Simulation summary

wurtzite ZnS (P63mc) was studied in PET-OMat-S (machine-learned potential), where its volume equals 20 Å³/atom. Experiment gives it a volume of 19.81 Å³/atom (diffraction).

Within PET-MAD-S 1.6 (machine-learned potential), Ba2Au3Si (Pmm2) is found to have a bulk modulus of 54 GPa.

Within LDA (VWN), Ti₂TaCu₆ (P6/mmm) is found to have a density of states within about 0.2 eV of the Fermi level of 0.516 states/eV per atom.

Within LDA, Ti₅In (P6̄2m) is found to have a density of states within about 0.2 eV of the Fermi level of 0.999 states/eV per atom.